First-principles data

monoclinic NiPt2Te3 [C2/m, monoclinic] was studied in DFT (r2SCAN), where its formation energy equals -0.28 eV/atom.

Within DFT (r2SCAN), Rh2TaIn [I4/mmm] is found to have a density of 13.05 g/cm³, an energy above competing phases of -5 meV/atom, a cohesive energy of 5.85 eV/atom and a states at Fermi level of 0.42 per eV per atom.

The (11-20) surface of trigonal LuF3 (lutetium trifluoride) [P-3c1, trigonal] was studied in DFT (r2SCAN), where its surface energy equals 0.69 J/m2.

orthorhombic BeZnAsI [Pna2_1, orthorhombic] was studied in r2SCAN+rVV10, where its formation energy equals -0.33 eV/atom.

BiAsTe3 [C2/m] was studied in r2SCAN+U+rVV10, where its exfoliation energy without the dispersion term equals 9.2 meV/Å².

rhombohedral Co2Ti3O8 [R-3m, rhombohedral] was studied in r2SCAN+U, where its formation energy equals -2.59 eV/atom.

Within DFT (r2SCAN), HfFeAl [Imma] is found to have a spin polarisation of the current, negative for the minority spin of 16 %, a lowest plasma frequency of any direction of 3.05 eV, a highest plasma frequency of any direction of 4.41 eV, a resistivity times mean free path of 14.3 10⁻¹⁶ Ω m², a resistivity times mean free path, along the best axis of 11.4 10⁻¹⁶ Ω m² and a resistivity times mean free path, along the worst axis of 22.1 10⁻¹⁶ Ω m².

ScGaS2 [R-3m] was studied in DFT (r2SCAN), where its formation energy equals -1.41 eV/atom.

hexagonal Zr4As5 [P6_3/mmc, hexagonal] was studied in DFT (r2SCAN), where its formation energy equals -1.08 eV/atom.

triclinic Li3Mg2Al7Sb4Te8 [P1, triclinic] was studied in hybrid DFT (HSE06), where its calculated band gap equals 1.99 eV.

Within DFT (r2SCAN), cubic CoAl2(331) surface [Fm-3m, cubic] (spin-unpolarized) is found to have a surface energy of 1.70 J/m2.

Within hybrid DFT (HSE06), monoclinic Tl3PmCl6 [P2_1/c, monoclinic] (remark: 4f levels left out) is found to have a calculated least direct gap of 4.78 eV and a calculated band gap with spin-orbit coupling of 4.49 eV.

Within r2SCAN+rVV10, Cu6Ga6Te5Se7 [P1] is found to have a formation energy of -0.44 eV/atom.

tetragonal Cs2SrNi4Ge4 [I4/mmm, tetragonal] was studied in r2SCAN+rVV10, where its volume equals 26.6 Å³/atom.

Within DFT (r2SCAN), monoclinic YbV31C31H [C2/m, monoclinic] is found to have a volume of 9.0 Å³/atom.

Within DFT (r2SCAN), monoclinic LiLa3Ta2O8F4 [C2/c, monoclinic] is found to have a volume of 13.8 Å³/atom.

orthorhombic CsRbSi2Te4 [Fmm2, orthorhombic] was studied in DFT (r2SCAN), where its shear modulus equals 5 GPa and its Young's modulus equals 13 GPa.

Within r2SCAN+rVV10, Hf3Be5Tl [R-3m] is found to have a magnetic moment of 0.00 μB/atom.

Within rev-vdW-DF2, rhombohedral MgSbTe2I [R-3m, rhombohedral] is found to have a calculated band gap of 0.61 eV.

Within r2SCAN+U, hexagonal KCoO2 [P6_3/mmc, hexagonal] is found to have a calculated least direct gap of 2.88 eV.

Ba2Cu4ScO3 [I4/mmm] was studied in DFT (r2SCAN), where its formation energy equals -1.79 eV/atom.

rhombohedral Cs2YSb4O12F [R-3, rhombohedral] was studied in HSEsol, where its calculated band gap equals 4.20 eV.

orthorhombic LuFeB2(112) surface [Pnma, orthorhombic] was studied in DFT (r2SCAN), where its work function equals 3.85 eV.

Measurements on Ag2GeS3 (Cmc21) find a volume of 22.06 Å³/atom (diffraction). orthorhombic Ag2GeS3 [Cmc2_1, orthorhombic] was studied in r2SCAN+rVV10, where its volume equals 21.9 Å³/atom.

Within DFT (r2SCAN), monoclinic CaLaAlHfO6(100) surface [Pc, monoclinic] is found to have a surface energy of 1.50 J/m2.

The (100) surface of TbCu4Ag [F-43m] was studied in DFT (r2SCAN), where its surface energy equals 1.53 J/m2.

monoclinic Sr9Fe5WO21 [Cm, monoclinic] was studied in r2SCAN+U (remark: the magnetic order is undecided), where its largest atomic moment equals 3.85 μB, its magnetisation equals 0.30 T, its size of the spin polarisation at Fermi level equals 100 % and its lead of parallel spins over the best other order equals -11 meV per magnetic atom.

triclinic Cs2Ni5Al2V2O14 [P-1, triclinic] was studied in r2SCAN+U+rVV10, where its formation energy equals -2.12 eV/atom.

Within DFT (r2SCAN), a neutral missing N atom (v_N) in monoclinic Zr8O3N [C2/m, monoclinic] is found to have a change of the net moment by a vacancy of 0.00 μB.

Al2O3 [Imma] (ion: Cu, by: interstitial, directions: 1) was studied in HSE06 (on a learned potential's structures, which DFT didn't relax again where its forces were small, with any size correction from that potential's own relaxations, and in HSE06's lattice), where its migration barrier for interstitial Cu along the easiest path, by HSE06 equals 3.68 eV.

Within DFT (r2SCAN), monoclinic Ti6N5(131) surface [C2/m, monoclinic] is found to have a work function of 2.88 eV.

Within DFT (r2SCAN), orthorhombic NbCoSi [Pnma, orthorhombic] is found to have a magnetic moment of 0.00 μB/atom.